We ran DFT (r2SCAN) on the (001) surface plane of CrRe2N2 in Pbcm and found that its surface formation energy is 1.74 J/m².
We ran DFT (r2SCAN) on MnNi8Ga7 in Pmmm and found that its heat of formation is -0.36 eV/atom.
When CaGd2BeAl2Si2O12 in I41/acd is calculated with an estimate of Ce³⁺'s light (r2SCAN+U ΔSCF and a learned potential's force constants), the estimated Stokes shift for trivalent cerium is 0.34 eV and the estimated bandwidth of each component of the Ce³⁺ emission doublet at 300 K is 256 meV.
We ran r2SCAN+rVV10 on SrZnAsF in R-3m and found that its mass per unit volume is 5.17 g cm⁻³, its ΔE vs. competing phases is 51 meV/atom and its cohesive energy is 3.97 eV/atom.
When alpha-manganese bismuthide is calculated with DFT (r2SCAN), the largest site-resolved magnetic moment is 4.13 μB, the Js is 0.94 T, the absolute value of the spin polarization at EF is 22 % and the energy of the lowest non-ferromagnetic order relative to the ferromagnetic state is 98 meV per magnetic atom. As measured, it has an ordered moment of 3.5 μB (single crystal, for Mn, 300 K, single-crystal neutron diffraction) and a saturation magnetisation of 0.78 T (298 K).
We ran hybrid DFT (HSE06) on La2InAsN2 in P6_3mc and found that its net spin moment is 0.00 μB/atom.
When Li2CdGeO4 in Pmn2_1 is calculated with hybrid DFT (HSE06), the calculated min. direct gap is 4.31 eV.
We ran DFT (r2SCAN) on Na2Lu4Si8PN17 in Cm and found that its G is 101 GPa and its Young's modulus of elasticity is 255 GPa.
We ran DFT (r2SCAN) on PdPtAl4 in P4/mmm and found that its mass per unit volume is 6.61 g cm⁻³, its ΔE vs. competing phases is 25 meV/atom, its cohesive energy is 4.82 eV/atom and its DOS at the Fermi level is 0.37 per eV per atom.
We ran DFT (r2SCAN) on La7Mg in Fm-3m and found that its V/N is 35.0 Å³ per atom.
When Ag14Co16Mn4TeO42 in P3 is calculated with r2SCAN+U+rVV10, the mass per unit volume is 6.91 g cm⁻³ and the ΔE vs. competing phases is 76 meV/atom.
When SrCu2SiS4 in I-42m (face: (0 0 1)) is calculated with r2SCAN+rVV10, the weighted surface energy of the Wulff shape is 0.59 J/m², the surface area fraction of the dominant form on the equilibrium crystal shape is 37 %, the flatness of the equilibrium crystal shape is 1.13, the elongation of the equilibrium crystal habit is 1, the sphericity of the Wulff shape is 0.91 and the formation energy of a 5 nm nanoparticle is -0.949 eV/atom.